Heusler Co2MnGa (Fm-3m) was studied in PBEsol, where its volume equals 11.2 Å³/atom.

Within PET-OMAD-S (machine-learned potential), neutral Ti on the Zn site (TiZn) in Ti₂Rh₉Zn (P4/mmm) (relative to the pure elements, supercell of 48 atoms) is found to have a defect formation energy of -2.07 eV.

Within SCAN+rVV10, Ge substituting for Ga (GeGa) (site 2 of 3) in InGa₆As₇ (Imm2) (substitution level 1/12) (remark: doubtful: it includes the strain energy of another functional's geometry) is found to have a substitution energy of 1.36 eV.

The (010) surface of CsRbIn2O2 (Cm) (5.3 Å film) was studied in HSE03+SOC (remark: doubtful: it includes the strain energy of another functional's geometry), where its surface energy equals 0.23 J/m2.

Within PBEsol, a neutral vacant Gd site (VGd) in CsGdS₂ (R3̄m) (relative to the pure elements, supercell of 28 atoms) is found to have a defect formation energy of 9.71 eV.

Within r2SCAN, CaSnO3 (Pnma) is found to have a volume of 12.4 Å³/atom. Experiment gives CaSnO3 (Pnma) a volume of 12.42 Å³/atom (diffraction).

The (010) surface plane of Ba₃MgGe₂ (Ibam) (slab thickness = 23.0 Å) was studied in HSE12+SOC, where its ionization energy equals 2.22 eV.

Within PBEsol, Zr substituting for Ti (5-fold site) in HfTi2GeO8 (Cm) (1 in 6) is found to have a substitution energy of -0.83 eV.

Mn substituting for Co (MnCo) (site 1 of 2) in α-dicobalt silicide (substitution level 1/16) was studied in PBEsol, where its density of states within about 0.4 eV of the Fermi level equals 0.928 states/eV per atom, its spin polarisation near the Fermi level equals -2.31 %, its net spin moment of the cell equals 6.009 μB and its largest spin moment on one atom equals 2.414 μB.

Within HSE06, Ba₃CaMg₄Bi₈ (I4mm) (remark: doubtful: so small a gap may close between the k-points) is found to have a calculated band gap of 0.07 eV.

Within PBEsol, the (100) surface plane of CaPtGe (Imm2) (slab thickness = 8.6 Å) is found to have a density of states within about 0.2 eV of the Fermi level of 0.431 states/eV per atom.

Within PBEsol, Mg₂Sc₂RhAg₃ (I4/mmm) is found to have a density of states within about 0.4 eV of the Fermi level of 0.594 states/eV per atom and an energy of mixing from Sc4RhAg3 and Mg4RhAg3 in the P4/mmm structure of -17.70 meV/atom.

Within HISS, the (110) surface plane of KCuH₂ (C2/m) (slab thickness = 12.5 Å) is found to have an electron affinity of 1.10 eV.

Neutral Ti on the Mo site (TiMo) (next to 6 Mo and 2 Ti) in TiMo₃ (Cmmm) (supercell size: 36 atoms) was studied in r2SCAN (remark: doubtful: the average over energy may be far from the value at the Fermi level itself, and can even change the other way), where its density of states within about 0.4 eV of the Fermi level equals 0.848 states/eV per atom.

Within r2SCAN, neutral Ga on the Ba site (GaBa) in Ba₂Pt₄Ga₃Sb (C222) (supercell size: 30 atoms) is found to have a mean outward shift of the defect site's first shell of neighbours of -0.039 Å and a largest shift of a host atom of 0.189 Å.

LaPdAs (P6₃/mmc) was studied in PBEsol, where its volume equals 21.7 Å³/atom.